Ge3Sn [Cm, No. 8]
functional: GFN1-xTB (tight binding)
V/N: 26.1 Å3/atom

LiPO3 [R3m, No. 160]
functional: PBE+D3(BJ)
lowest Γ-point phonon frequency excluding acoustic modes (imaginary reported as negative): -68.00 cm⁻¹
orientationally averaged electronic relative permittivity εr,∞: 2.216
n∞ (orientational average): 1.489
signed birefringence (nε − nω): -0.118

InSe [Pnnm, No. 58], lattice fixed to that of InS
functional: PBEsol
avg. NN distance rNN: 2.586 Å
mean Se-site bond distance (CN = 3): 2.648 Å

Ge4SSe3 [Pm, No. 6]
functional: LDA
average electron effective mass: 0.23 m_0

Ga3PNSb [Cm, No. 8]
functional: MACE-MPA-0 (machine-learned potential)
compression modulus: 59 GPa

Mn4AuZn3 [P4/mmm, No. 123], uniaxial strain ε = -0.5% along [100]
functional: PBEsol
magnetization M: 1.74 μ_B/atom

SnZnSe2 [R-3m, No. 166]
functional: PET-MAD-S 1.6 (machine-learned potential)
V/N: 22.7 Å3/atom

Sn5Ge4Si [R3m]
functional: AM05
theoretical E_gap: 0.00 eV

AuCr2RuO4 [C2/m, No. 12]
functional: PBE
remark: not the ground state
magnetization M: 0.93 μ_B/atom

AuAgZn2 [Fm-3m]
functional: PBEsol
unit cell dimension a: 6.240 Å
crystal density: 11.91 g/cm3
avg. NN distance rNN: 2.702 Å
expt.: a = 6.294 Å (L2_1 Cu2MnAl type, slow cooled to room temperature)

KScSn2O6 [Amm2, No. 38], under 16 GPa
functional: PBEsol
theoretical smallest direct gap: 3.568 eV

HfTi2N3 [P2/m, No. 10]
functional: r2SCAN+SOC
formation energy per atom: -1.90 eV/atom

CaFeV3O8 [Cmc21, No. 36]
functional: r²SCAN
magnetization M: 0.24 μ_B/atom

BN [P-6m2, No. 187], under 2 GPa
functional: vdW-DF-cx
V/N: 8.3 Å3/atom
expt.: BN (F-43m) at ambient pressure: volume 5.91 Å³/atom (diffraction)

Be [P63/mmc, No. 194]
functional: PBE
lowest Γ-point phonon frequency excluding acoustic modes (imaginary reported as negative): 470.6 cm⁻¹

InGaNAs [R3m]
functional: PBE
crystal density: 5.757 g/cm3
avg. NN distance rNN: 2.204 Å
unit cell dimension a: 3.792 Å
unit-cell parameter c: 38.01 Å
mean N-site bond distance (CN = 4): 2.186 Å

CsCl-type RuAl, uniaxial strain ε = +2.4% along [110]
functional: PBEsol
lowest Γ-point phonon frequency excluding acoustic modes (imaginary reported as negative): 297.0 cm⁻¹

MoWO5 [I4mm, No. 107]
functional: MACE-MPA-0 (machine-learned potential)
V/N: 18.9 Å3/atom

HfTi2NiSi4 [Pm]
functional: PBEsol
V/N: 14.4 Å3/atom

MnGeO3 [R3c, No. 161], -2.4% equibiaxial strain in (0001)
functional: rigid-ion Morse (force field)
remark: doubtful
total energy per atom referenced to zero strain: 16.89 meV/atom
mean in-plane normal stress in the tension-positive convention: -11.60 GPa

Fe3In2 [R-3m], +1% biaxial strain in the (0001) plane
functional: vdW-DF-C09
theoretical E_gap: 0.00 eV

SrRu2SnO6 [P4/mmm], at 8 GPa
functional: LDA
V/N: 11.2 Å3/atom

Rb4WS4 [P-43m, No. 215]
functional: PBEsol
crystal density: 3.780 g/cm3
avg. NN distance rNN: 2.746 Å
unit cell dimension a: 6.598 Å
mean W-site bond distance (CN = 4): 2.283 Å

hcp Sc [P63/mmc, No. 194]
functional: r²SCAN
remark: doubtful
DOS near EF (about ±0.2 eV): 1.922 states/eV per atom
average vF: 2.359 10⁵ m/s